DFT results

LiICl<sub>2</sub> [P6<sub>3</sub>/mmc] / hybrid DFT (HSE06) / calculated lowest direct band-gap energy E<sub>dir</sub>: 1.925 eV / hole conductivity effective mass (directional harmonic mean): 0.926 m0
ScGaSe2O6F2 [Pm], in the unit cell of LuScSe2O6F2 / hybrid DFT (HSE06) / calculated lowest direct band-gap energy E<sub>dir</sub>: 4.611 eV
sodium diselenide (NaSe) [C2/m], keeping the NaS lattice / B1WC / calculated lowest direct band-gap energy E<sub>dir</sub>: 1.800 eV
BaB<sub>2</sub>SiS<sub>6</sub> [P1] / evGW0@r2SCAN / calculated lowest direct band-gap energy E<sub>dir</sub>: 4.463 eV
TiGeO<sub>4</sub> [I-4m2], (001) plane strained biaxially by -1% / DFT-PBEsol / calculated lowest direct band-gap energy E<sub>dir</sub>: 2.659 eV
Cs2Bi2O5 [P1], -2.25% uniaxial strain along [100] / GW (G0W0 from PBEsol) / calculated lowest direct band-gap energy E<sub>dir</sub>: 2.803 eV
vacancy-ordered double perovskite cesium hexachloroplatinate, at 4 gigapascals / TPSS / calculated lowest direct band-gap energy E<sub>dir</sub>: 1.852 eV; vs experimental value: Cs2PtCl6 (Fm-3m) at ambient pressure: optical gap 2.16 eV (powder)
Zn3Al2S5Se [R3] / hybrid DFT (HSE06) / calculated lowest direct band-gap energy E<sub>dir</sub>: 3.481 eV
Sr<sub>2</sub>Zn<sub>2</sub>OSe<sub>2</sub>F<sub>2</sub> [I4/mmm], keeping the Ba<sub>2</sub>Zn<sub>2</sub>OSe<sub>2</sub>F<sub>2</sub> lattice / hybrid DFT (HSE06) / calculated lowest direct band-gap energy E<sub>dir</sub>: 3.264 eV
Pb<sub>3</sub>GeS<sub>3</sub>Se [R3m] / HISS / calculated lowest direct band-gap energy E<sub>dir</sub>: 0.938 eV
zinc-blende beryllium selenide, (111) plane strained biaxially by +2.4% / hybrid DFT (HSE06) / calculated lowest direct band-gap energy E<sub>dir</sub>: 4.976 eV / strain energy: 11.19 meV/atom / half-trace of the in-plane stress tensor (compression negative): 4.272 GPa; vs experimental value: unstrained BeSe (zincblende, F-43m): smallest direct gap 5.5 eV (direct gap at zone centre)
Sr<sub>3</sub>SnS<sub>4</sub> [Pmm2], at 6 gigapascals / hybrid DFT (HSE06) / calculated lowest direct band-gap energy E<sub>dir</sub>: 0.822 eV
CaBa2Br6 [R-3m] / PBE0 / calculated lowest direct band-gap energy E<sub>dir</sub>: 6.037 eV
HfNF [R-3m] / BLYP / calculated lowest direct band-gap energy E<sub>dir</sub>: 2.566 eV
double perovskite Ba<sub>2</sub>MgTeO<sub>6</sub> / DFT (LDA) / calculated lowest direct band-gap energy E<sub>dir</sub>: 2.185 eV
CsIrSe2 [R3m] / hybrid DFT (HSE06) / calculated lowest direct band-gap energy E<sub>dir</sub>: 2.182 eV
InAl<sub>4</sub>SbAs<sub>4</sub> [R3m], (11-20) plane strained biaxially by -1% / DFT-PBEsol / calculated lowest direct band-gap energy E<sub>dir</sub>: 0.561 eV
Rb<sub>3</sub>AgBr<sub>2</sub> [I4/mmm], keeping the Cs<sub>3</sub>AgBr<sub>2</sub> lattice / DFT (r2SCAN) / calculated lowest direct band-gap energy E<sub>dir</sub>: 2.092 eV
Na<sub>2</sub>ThSnS<sub>4</sub> [P2/m] / HISS+SOC / calculated lowest direct band-gap energy E<sub>dir</sub>: 2.181 eV / hole conductivity effective mass (directional harmonic mean): 0.678 m0
InAl<sub>3</sub>As<sub>3</sub>P [Pm] / HSEsol / calculated lowest direct band-gap energy E<sub>dir</sub>: 1.913 eV
InGa<sub>2</sub>AlAs<sub>4</sub> [Pmm2], (100) plane strained biaxially by +2.4% / DFT (r2SCAN) / calculated lowest direct band-gap energy E<sub>dir</sub>: 0.541 eV
Sr<sub>2</sub>SnSe<sub>3</sub> [P-3m1] / MS0 / calculated lowest direct band-gap energy E<sub>dir</sub>: 1.668 eV
silver aluminum sulfide (AgAlS<sub>2</sub>) [Pna2<sub>1</sub>], at 2 gigapascals / DD-RSH-CAM / calculated lowest direct band-gap energy E<sub>dir</sub>: 4.100 eV; vs experimental value: AgAlS2 (chalcopyrite, I-42d) at ambient pressure: band gap 3.13 eV
MgZn<sub>2</sub>In<sub>2</sub>O<sub>6</sub> [R3m], (11-20) plane strained biaxially by -2% / hybrid DFT (HSE06) / calculated lowest direct band-gap energy E<sub>dir</sub>: 2.728 eV